Within HSE06, clinopyroxene MgGeO3 (C2/c) is found to have a computed band gap of 4.5 eV. In experiments on MgGeO3 (Pbca), the optical gap is 5.68 eV (polycrystal, 295 K, diffuse reflectance).